Simulation summary

## Rb2S2 (P-62m)
r²SCAN+rVV10 results
cell volume per atom: 33.9 Å^3/atom
measured: Rb2S2 (R-3m): volume 39.38 Å³/atom (diffraction)

## delta-AuSn (P6_3/mmc)
rev-vdW-DF2 results
cell volume per atom: 23.4 Å^3/atom
measured: volume 22.35 Å³/atom (diffraction)

## Th5BS4 (I4/m)
r2SCAN results
cell volume per atom: 23.4 Å^3/atom

## Pd2GaTe (P2_1/c)
r²SCAN+rVV10 results
cell volume per atom: 18.7 Å^3/atom

## chalcopyrite cadmium silicon phosphide
r2SCAN results
cell volume per atom: 21.2 Å^3/atom

## Hf2Ge (I4/mcm)
r2SCAN results
cell volume per atom: 19.1 Å^3/atom

## CuMg2GaTe4 (I-42m)
r2SCAN results
cell volume per atom: 30.5 Å^3/atom

## TiV2O7 (Pa-3)
r2SCAN results
cell volume per atom: 15.7 Å^3/atom

## SrNiO2 (Cmcm)
r²SCAN+U results
cell volume per atom: 13.8 Å^3/atom
measured: volume 14.34 Å³/atom (diffraction)

## Rb2Se2O5 (rubidium pyroselenite) (C222_1)
HSE06+D3 results
cell volume per atom: 18.0 Å^3/atom

## Mg4VO5 (R-3m)
r²SCANh results
cell volume per atom: 9.3 Å^3/atom

## Zn4TeSe3 (P-43m)
r2SCAN results
cell volume per atom: 24.2 Å^3/atom